Crystal & Space group & Theory & Remark & Cell volume per atom [Å³ per atom] & experiment \\
\hline
Cd (cadmium) & Fm$\bar{3}$m & DFT-PBE & doubtful & 23 & Cd (P63/mmc): volume 21.59 Å³/atom (diffraction) \\